When NiFe (alloy, Fm-3m) is measured, the ordered moment is 2.6 μB (for Fe, neutron diffuse scattering). DFT-PBE gives NiFe (R3̄m) a density of electronic states g(E) within roughly 0.2 eV on either side of the Fermi level of 0.900 states/eV per atom, an avg. Fermi velocity vF of 3.486 10⁵ m/s, a spin polarization near the Fermi level of -62.73 % and a highest spin moment of any atom of 2.618 Bohr magnetons.
DFT-PBEsol predicts that the (010) surface of TiAs2 (Pnnm) (3.3 Å film) (remark: doubtful) has a density of electronic states g(E) within roughly 0.2 eV on either side of the Fermi level of 0.542 states/eV per atom.